Calculated properties

Within r2SCAN+rVV10, TiSnSSe3 [P3m1] (at 1.5 GPa) is found to have a V/N of 23 Å^3/atom.

Within PBEsol, the hafnium iridium bismuth antimonide Hf₄Ir₄Bi₃Sb [P4̄3m] is found to have a V/N of 21 Å^3/atom.

the Hf-Ag compound HfAg₂ [P6/mmm] was studied in r2SCAN+SOC, where its V/N equals 18 Å^3/atom.

NiCo5 [P2/m] was studied in EAM (force field), where its V/N equals 11 Å^3/atom.

Within r2SCAN, MoP [P-6m2] (+1.5% biaxial strain in the (0001) plane) is found to have a V/N of 15 Å^3/atom. When unstrained MoP (P-6m2) is measured, the volume is 14.35 Å³/atom (diffraction).

Within rMS-RPBEl, SrMg3SnN4 [Cm] (+0.75% biaxial strain in the (001) plane) is found to have a V/N of 15 Å^3/atom.

Within r2SCAN, B1 Hf4 N3 [Pm3̄m] is found to have a V/N of 12 Å^3/atom.

Within HSE06, LuCoSi [P4/nmm] is found to have a V/N of 16 Å^3/atom.

Within N12, the lithium silver gallium selenide LiAgGa₂Se₄ [I4̄] is found to have a V/N of 24 Å^3/atom.

Within PET-OMAD-S (machine-learned potential), InGa2Al3As4Sb2 [Cm] (-1.5% uniaxial strain along [100]) is found to have a V/N of 25 Å^3/atom.

Within r2SCAN, the gallium selenide Ga₂Se₃ [I4₁md] ((001) in-plane biaxial strain of -1.2%) is found to have a V/N of 28 Å^3/atom. When unstrained Ga2Se3 (Cc) is measured, the volume is 24.56 Å³/atom (diffraction).

the Co-Fe compound CoFe₇ [Fm3̄m] was studied in LDA (remark: doubtful), where its V/N equals 10 Å^3/atom.

Within rVV10, GaSbSe4 [P-42c] is found to have a V/N of 33 Å^3/atom.

Within LDA, TiTaSi3C5 [P3m1] is found to have a V/N of 11 Å^3/atom.

Within HSE06, C1 O3 Rb1 [R3̄c] is found to have a V/N of 21 Å^3/atom. As measured, C1 O3 Rb1 (P21/c) has a volume of 15.37 Å³/atom (diffraction).

Within AM05+U, Cu2 Ga2 S1 Se3 [C2] is found to have a V/N of 21 Å^3/atom.

Within PBEsol, chalcopyrite CuGaSe₂ [I4̄2d] (+1.6% uniaxial strain parallel to [100]) is found to have a V/N of 22 Å^3/atom. Measurements on unstrained CuGaSe2 (I-42d) find a volume of 21.76 Å³/atom (293 K, diffraction).

chalcopyrite CuInSe₂ was studied in rev-vdW-DF2, where its V/N equals 25 Å^3/atom. Measurements on it find a volume of 24.24 Å³/atom (diffraction).

the Hf-Zr-Cr-Mo compound HfZrCrMo₃ [R3m] was studied in r2SCAN, where its V/N equals 17 Å^3/atom.

BiSO [I4/mmm] was studied in r2SCAN, where its V/N equals 19 Å^3/atom.

Within PBEsol, the V-Ni-Pd compound V₂Ni₃Pd [Pmm2] is found to have a V/N of 12 Å^3/atom.

Within HSE06, PdSe2F [C2221] is found to have a V/N of 19 Å^3/atom.

the Mg-Ni-Al compound MgNi₂Al [P4/mmm] (+1.5% uniaxial strain parallel to [110]) was studied in PBEsol, where its V/N equals 13 Å^3/atom.

Within MACE-MPA-0 (machine-learned potential), the Nb-Au compound NbAu₂ [P6/mmm] is found to have a V/N of 17 Å^3/atom. When it is measured, the volume is 16.69 Å³/atom (diffraction).